Calculated properties

SnSi3 (space group Cm, No. 8) by r2SCAN-L -> average volume per atom 23.3 A^3/atom
Tl3In2I5 (space group C2/m, No. 12) by DFT (PBEsol) -> formation enthalpy -0.66 eV per atom
Ir5Co3 (space group P4/mmm, No. 123) by HISS (remark: doubtful: the cell isn't fully relaxed) -> calculated energy gap 0.00 eV
LiCuGa2Se2S2 (space group C2, No. 5), +2.4% biaxial strain in the (010) plane by DFT (r2SCAN) (remark: without LO-TO splitting) -> highest optical phonon frequency at Γ 369 1/cm
Ta2ZrSi3C6 (space group P3m1, No. 156) by r2SCAN-L -> formation enthalpy -0.04 eV per atom
Ca3MgO (space group Pm-3m) by hybrid DFT (HSE06) (remark: doubtful: it includes the strain energy of another functional's geometry) -> formation enthalpy -1.14 eV per atom
HfGeO4 (hafnium germanate) (space group I4_1/a, No. 88) by DFT (r2SCAN) -> lattice parameter a 4.854 Å, c 10.52 Å, theoretical density 8.443 g cm⁻³, mean nearest-neighbour (NN) spacing 1.831 Å, minimum first-shell distance around Hf 2.129 Å, longest Hf–X distance (X = first-shell neighbor) 2.258 Å; vs experiment: a = 4.862, c = 10.497 Å
antiperovskite Ca3SnO (space group Pm-3m) by PET-OMAD-S (machine-learned potential) -> K0 59 GPa
CaMg3Se4 (space group Cm), at 2 GPa by DFT (PBEsol) -> average volume per atom 25.0 A^3/atom
Fe3Al (space group Fm-3m), +1% biaxial strain in the (001) plane by SCAN -> calculated energy gap 0.00 eV; vs experiment: unstrained Fe3Al (Fm-3m): band gap 0 eV (metallic, no gap)
SiGe (space group P6_3/mmc, No. 194) by DFT (r2SCAN) -> average volume per atom 17.8 A^3/atom
Ba5SrZrO8 (space group Immm, No. 71) by r2SCAN+D3(BJ) -> reciprocal of the direction-averaged inverse hole effective mass 0.974 mₑ, maximum phonon frequency at Γ (simulation cell) 552.2 1/cm, energy relative to the composition-weighted average of Sr6ZrO8 and Ba6ZrO8 in their Fm-3m forms 12.49 meV atom⁻¹
Ag2CaSnCl6 (space group R3) by PET-MAD-S 1.6 (machine-learned potential) -> elastic tensor component C44 8.81 GPa, polycrystalline Poisson's ratio ν (Hill average) 0.407, vL (polycrystal) 3.425 km/s, isotropic aggregate VS 1.359 km/s, Debye temperature from elastic constants 153.4 K
Pt2PdB (space group Imma, No. 74) by DFT (PBEsol) -> formation enthalpy -0.19 eV per atom
Pt2PdAl (space group P4/mbm, No. 127) by mBEEF -> mean density of states in a window of roughly ±0.4 eV centred on EF 0.580 states/eV per atom
Ti2ZnPb (space group P4/mmm, No. 123) by PET-MAD-S 1.6 (machine-learned potential) -> elastic tensor component C44 67.91 GPa, polycrystalline Poisson's ratio ν (Hill average) 0.300, vL (polycrystal) 4.321 km/s, isotropic aggregate VS 2.310 km/s, Debye temperature from elastic constants 293.8 K
BeZnGeTe4 (space group I-4, No. 82) by DFT (PBEsol) -> VRH shear modulus G 23.83 GPa, Young's modulus (Voigt–Reuss–Hill average) 59.41 GPa, elastic tensor component C11 58.65 GPa, elastic tensor component C12 26.53 GPa, elastic tensor component C13 29.64 GPa, elastic tensor component C33 63.57 GPa
chalcopyrite silver indium telluride, +1.5% uniaxial strain along [110] by hybrid DFT (HSE06) -> calculated energy gap 0.96 eV; vs experiment: unstrained AgInTe2 (chalcopyrite, I-42d): band gap 0.95 eV (thermal gap at 0 K)
Ga4AlSb5 (space group R3m, No. 160) by rMS-RPBEl (remark: doubtful: the gap is so narrow that the bands may be inverted) -> average electron effective mass 0.02 mₑ
ScInAlN3 (space group P3m1, No. 156) by PET-OMAD-S (machine-learned potential) -> VRH shear modulus G 119.5 GPa, Young's modulus (Voigt–Reuss–Hill average) 301.2 GPa, elastic tensor component C11 388.1 GPa, elastic tensor component C12 135.9 GPa, elastic tensor component C13 101.8 GPa, elastic tensor component C33 429.7 GPa
Ru2Cu2Zn3Cd (space group Fmmm, No. 69), -1% biaxial strain in the (001) plane by AM05 -> mean density of states in a window of roughly ±0.2 eV centred on EF 0.385 states/eV per atom, strain energy per atom 2.713 meV atom⁻¹, ⟨σ∥⟩ (tension positive) -3.533 GPa
HfGeN2O (space group I4mm, No. 107) by DFT (r2SCAN) -> theoretical density 6.446 g cm⁻³, mean nearest-neighbour (NN) spacing 1.891 Å, lattice parameter a 3.817 Å, c 10.44 Å, ⟨dNN⟩ (Ge site, 5-fold coordination) 1.960 Å
WNi3 (space group Pm-3m, No. 221) by MACE-MPA-0 (machine-learned potential) (remark: without LO-TO splitting) -> highest optical phonon frequency at Γ 214 1/cm
Ta2TiCo9 (space group P-3m1), +1.5% biaxial strain in the (0001) plane by DFT (r2SCAN) -> mean density of states in a window of roughly ±0.4 eV centred on EF 0.938 states/eV per atom, strain energy per atom 8.935 meV atom⁻¹, ⟨σ∥⟩ (tension positive) 7.994 GPa
CaY2S3O (space group Cm, No. 8) by hybrid DFT (HSE06) -> average electron effective mass 0.83 mₑ
Mg2CdZnSe4 (space group I-42m, No. 121), on the lattice of Mg2CdZnS4 by hybrid DFT (HSE06) -> calculated energy gap 3.21 eV
rhombohedral tungsten disulphide, +1.5% shear strain between [1-100] and [11-20] by PET-OMAD-S+D3(BJ) (machine-learned potential) (remark: without LO-TO splitting) -> highest optical phonon frequency at Γ 432 1/cm; vs experiment: WS2 (P63/mmc): highest zone-centre phonon 438 cm⁻¹ (at 300 K, by infrared reflectance, on a pressed pellet)
Bi2O2Te (bismuth oxytelluride) (space group I4/mmm, No. 139), +2% uniaxial strain along [001] by PET-MAD-S 1.6 (machine-learned potential) -> average volume per atom 20.6 A^3/atom
Cd4Zn2S3Se3 (space group P3m1, No. 156) by MACE-MPA-0 (machine-learned potential) -> formation enthalpy -0.65 eV per atom
CuAlTe2 (copper aluminum telluride) (space group Pm, No. 6) by MS1 (remark: doubtful: it includes the strain energy of another functional's geometry) -> formation enthalpy -0.31 eV per atom
SrFe2C2 (space group I4/mmm, No. 139) by DFT (PBEsol) -> lowest zone-centre optic mode frequency (negative when imaginary) 110.7 1/cm
TiMoSi2 (space group Pmm2) by PET-MAD-S 1.6 (machine-learned potential) -> lowest zone-centre optic mode frequency (negative when imaginary) 184.4 1/cm